First-principles data

With DFT (LDA), we obtain for Ti$_{3}$C$_{2}$N(010) surface (Immm) (10.6 Å slab) (remark: doubtful: it includes the strain energy of another functional's geometry) a surface energy γ of 1.9 J/m^2.
With r2SCAN+rVV10, we obtain for Ni substituting for Co (next to 2 Ge and 2 P) in Ca2Co4Ge3P (P4mm) (25% Ni) a DOS near E$_{F}$ (about ±0.4 eV) of 0.444 states/eV per atom, a spin polarization near the Fermi level of 4.12 %, a cell spin magnetic moment of 1.435 μB and a highest spin moment of any atom of 1.170 μB.
Calculations on the (001) surface of BaCdS2 (Pnma) (13.8 Å film) with hybrid DFT (HSE06) yield a valence band maximum below the vacuum level of 6.5 eV.
With DFT-PBEsol, we obtain for Y$_{2}$CN$_{2}$O$_{2}$(11-20) surface (P-3m1) (3.7 Å slab) a surface energy γ of 0.9 J/m^2.
Calculations on the zirconium ruthenium germanide ZrRuGe (Pnma) with DFT (r2SCAN) yield a cell length a of 6.528 Å, a b-axis lattice constant of 4.169 Å, a c of 7.412 Å, a mass density of 8.722 g/cm^3, a mean nearest-neighbour distance of 2.609 Å and an average distance from Ru to its 4 nearest neighbors of 2.505 Å.
With DFT-PBEsol, we obtain for a neutral Na vacancy in Rb$_{2}$NaAsF$_{6}$ (Fm-3m) (40 atoms per supercell, pure elements as reference) a formation energy E$_{f}$ of 4.1 eV.
With HISS, we obtain for Hf at the Ti position in Ti-Ni-Cu compound TiNi$_{4}$Cu (F-43m) (1 out of 4) a DOS near E$_{F}$ (about ±0.4 eV) of 0.392 states/eV per atom.
Calculations on ordered AgTe$_{0.5}$S$_{1.5}$ (Cc) with hybrid DFT (HSE06) yield a cell length a of 6.845 Å, a b-axis lattice constant of 11.65 Å, a c of 8.006 Å, a mass density of 5.007 g/cm^3, a mean nearest-neighbour distance of 2.420 Å and a β (conventional cell) of 114.0 degrees. Experiment gives it a = 6.783, b = 11.567, c = 7.693 Å (single crystal, 300 K, single-crystal X-ray diffraction, on the paper's own axes).
With r2SCAN+rVV10+SOC, we obtain for a neutral H interstitial in Zr2RuGe2 (P4/mbm) (30-atom cell) a DOS near E$_{F}$ (about ±0.4 eV) of 0.334 states/eV per atom.
Calculations on Pd$_{9}$Te$_{17}$N (R3m) with TPSS yield a DOS near E$_{F}$ (about ±0.4 eV) of 0.495 states/eV per atom.
Calculations on the (110) facet of Sc-Rh-Ni compound Sc$_{3}$RhNi$_{2}$ (P4/mmm) (8.9 Å slab) with DFT-PBEsol yield a DOS near E$_{F}$ (about ±0.2 eV) of 0.595 states/eV per atom.
Calculations on La2C2N4O (C2/c) with hybrid DFT (HSE06) yield a theoretical widest gap in the density of states around E$_{F}$ of 4.565 eV and a theoretical occupied-unoccupied gap of 4.565 eV.
With DFT (LDA), we obtain for the Ca-Ag-Al compound Ca$_{2}$AgAl$_{7}$ (C222) a DOS near E$_{F}$ (about ±0.4 eV) of 0.278 states/eV per atom.
With hybrid DFT (HSE06), we obtain for Ta3NbV6Si6 (Amm2) a DOS near E$_{F}$ (about ±0.4 eV) of 0.430 states/eV per atom.
Calculations on Si$_{2}$Ge (P4$_{3}$2$_{1}$2) with PET-OMAD-S (machine-learned potential) yield a modulus of rigidity (Hill average) of 44.95 GPa, a Hill Young's modulus E$_{H}$ of 110.2 GPa, an elastic constant C$_{11}$ of 163.3 GPa, an elastic constant C$_{12}$ of 32.35 GPa, an elastic constant C$_{13}$ of 37.18 GPa and an elastic constant C$_{33}$ of 85.86 GPa.
Calculations on neutral antisite Si on the Te sublattice in La$_{5}$Si$_{2}$Te (Fmmm) (32 atoms per supercell, pure elements as reference) with hybrid DFT (HSE06) (remark: doubtful: it includes the strain energy of another functional's geometry) yield a formation energy E$_{f}$ of 1.3 eV.